Computed values

| formula | space group | system | method | hole mass (harmonic mean over directions) [m_e] | measured |
|---|---|---|---|---|---|
| WS2 | P63/mmc | +2.4% biaxial strain in the (0001) plane | GGA-PBE | 0.552 | WS2 (single layer, P63/mmc): hole mass 0.4 m_e (monolayer, film, 110 K, ARPES) |